First-principles data

Task: estimate the PBE+D3(BJ) result for 1T-SnSe2 (space group P-3m1) (-0.75% uniaxial strain along [1-100]).
Answer: atomic volume 26 Å³ per atom
As measured, unstrained SnSe2 (P-3m1) has a volume of 25.74 Å³/atom (diffraction).